Computed values

| Crystal | Space group | System | Method | Remark | Result | lab value |
|---|---|---|---|---|---|---|
| InAlO3 | Cm, #8 | - | MACE-MPA-0 (machine-learned potential) | - | average volume per atom 11.8 Å^3/atom | - |
| Ti2TaRu3Ge3 | Amm2, #38 | - | RPBE | doubtful: it includes the strain energy of another functional's geometry | formation energy -0.50 eV/atom | - |
| YSi2 | P6/mmm, #191 | under biaxial strain of +1% in the (0001) plane | DFT (PBEsol) | - | lowest q = 0 optical phonon frequency ν_opt (minus sign if imaginary) 145.5 cm⁻¹ | - |
| CsCl | Pm-3m, #221 | under biaxial strain of -3% in the (110) plane | PET-OMAD-S (machine-learned potential) | without LO-TO splitting | highest-frequency Γ mode without LO–TO splitting 120 cm⁻¹ | CsCl (Pm-3m): highest zone-centre phonon 101 cm⁻¹ (film, far-infrared transmission) |
| ordered In0.5Al0.5Sb | P-4m2, #115 | - | DFT (PBEsol) | - | G_H 24.53 GPa; Hill-averaged Young's modulus 62.95 GPa; stiffness matrix element C11 86.37 GPa; stiffness matrix element C12 22.38 GPa; stiffness matrix element C13 37.12 GPa | - |
| BaCaRuO4 | I4mm | -2% biaxial strain in the (001) plane | CHGNet 0.3.0 (machine-learned potential) | - | E(ε) − E(0) 5.022 meV per atom; mean in-plane stress (negative in compression) -2.980 GPa | - |
| ordered Hg0.125Mg0.875S0.75Se0.25 | Cm, #8 | - | SevenNet-l3i5+D3(BJ) (machine-learned potential) | - | bulk modulus B 56 GPa | - |
| fluorite HfO2 | - | - | MACE-MPA-0+D3(BJ) (machine-learned potential) | - | bulk modulus B 259 GPa | HfO2 (PbCl2 type, Pnma): bulk modulus 340 GPa |
| Nb2Si3C3Sn2 | R3m | - | optB86b-vdW | doubtful: it includes the strain energy of another functional's geometry | formation energy 0.37 eV/atom | - |
| wurtzite CdS | P63mc | - | DFT (PBEsol) | - | average volume per atom 24.8 Å^3/atom | volume 25.12 Å³/atom (diffraction) |
| CoIrNiAl | Pmmm, #47 | - | PET-OMat-S (machine-learned potential) | - | formation energy -0.35 eV/atom | - |
| BiNbSe4 | Cmmm, #65 | - | RPBE | doubtful: it includes the strain energy of another functional's geometry | formation energy -0.29 eV/atom | - |
| Co2Ni | Cm, #8 | uniaxially strained by +3% along [001], zero transverse strain | DFT (r2SCAN) | - | near-Fermi-level density of states (DOS, window half-width ≈ 0.2 eV) 0.849 states/eV per atom; spin polarization near E_F -69.82 %; largest on-site spin moment 1.925 Bohr magnetons; E(ε) − E(0) 9.502 meV per atom; uniaxial normal stress (compression negative) 9.464 GPa | - |
| Hf3S4Se2 | Cm, #8 | under biaxial strain of -0.5% in the (010) plane | SevenNet-0+D3(BJ) (machine-learned potential) | - | E(ε) − E(0) 0.322 meV per atom; mean in-plane stress (negative in compression) -0.478 GPa | - |
| ordered Hf0.5Zr0.5MoO4 | C222, #21 | - | DFT (PBEsol) | - | near-Fermi-level density of states (DOS, window half-width ≈ 0.4 eV) 0.365 states/eV per atom; spin polarization near E_F 71.00 % | - |
| YbSi | Cmcm, #63 | under biaxial strain of +1% in the (100) plane | DFT (r2SCAN) | doubtful | average electron speed at the Fermi level 4.057 10⁵ m/s | - |
| zincblende ZnS | F-43m, #216 | under biaxial strain of +0.8% in the (001) plane | GW (G₀W₀@PBE) | - | calculated lowest direct bandgap 3.265 eV | unstrained ZnS (zinc blende, F-43m): band gap 3.68 eV (direct, bulk) |
| La2PtAu | Amm2, #38 | +1.2% shear, axes [010] and [100] | PET-MAD-S 1.6 (machine-learned potential) | - | E(ε) − E(0) 0.434 meV per atom; shear stress σ_s 0.340 GPa | - |
| IrCu | P-6m2 | - | DFT (PBEsol) | - | stiffness matrix element C13 157.3 GPa; stiffness matrix element C33 395.3 GPa; stiffness matrix element C44 61.55 GPa; Drude plasma energy ħω_p averaged over directions 6.081 eV; in-plane Drude plasma frequency 6.759 eV; ħω_p,c 4.423 eV | - |
| SrSnSe3 | P63/mmc | - | DFT (PBEsol) | without LO-TO splitting | highest-frequency Γ mode without LO–TO splitting 212 cm⁻¹ | - |
| Co4GePt | P-6m2, #187 | - | MACE-MPA-0 (machine-learned potential) | - | stiffness matrix element C44 26.48 GPa | - |
| ordered In0.25Al0.75P0.5As0.5 | Pm, #6 | - | DFT (PBE) | - | average volume per atom 23.5 Å^3/atom | - |
| ordered Mg0.75Zn0.25O | Imm2, #44 | -1% [100] uniaxial strain | DFT (PBE) | - | average volume per atom 11.4 Å^3/atom | - |
| B4PAsSb2 | Cm, #8 | - | PET-OMAD-S (machine-learned potential) | - | lowest q = 0 optical phonon frequency ν_opt (minus sign if imaginary) 102.0 cm⁻¹ | - |
| Cs2PbSnBr6 | P4/m, #83 | 4 GPa | MACE-MPA-0 (machine-learned potential) | - | average volume per atom 35.2 Å^3/atom | - |
| TiPtSi2 | Pmmm, #47 | - | revPBE | - | near-Fermi-level density of states (DOS, window half-width ≈ 0.2 eV) 0.543 states/eV per atom; average electron speed at the Fermi level 4.601 10⁵ m/s | - |
| GaAlNAs | P3m1 | - | DFT (PBE) | - | formation energy -0.31 eV/atom | - |
| Fe3CoB4 | Imm2, #44 | +0.5% [100] uniaxial strain | DFT (PBE) | - | net magnetization 0.54 Bohr magnetons per atom | - |
| TaMoIr3Co3 | Amm2, #38 | +1.5% biaxial strain parallel to (010), zero out-of-plane strain | DFT (PBEsol) | - | avg. NN distance r_NN 2.582 Å; shortest Co–neighbor distance in the first coordination shell 2.515 Å; maximum first-shell Co–neighbour separation r_max 2.854 Å | - |
| CoCuAl | P3m1 | - | EAM (force field) | doubtful: it relaxed to a cell whose proportions differ from the given one's by over 8% | lowest q = 0 optical phonon frequency ν_opt (minus sign if imaginary) 88.91 cm⁻¹ | - |
| Zr3N | R-3c, #167 | under biaxial strain of -2.25% in the (0001) plane | PET-OMAD-S (machine-learned potential) | - | E(ε) − E(0) 13.05 meV per atom; mean in-plane stress (negative in compression) -5.424 GPa | - |
| FeNiB2 | I41md, #109 | - | MACE-MPA-0 (machine-learned potential) | - | average volume per atom 7.8 Å^3/atom | - |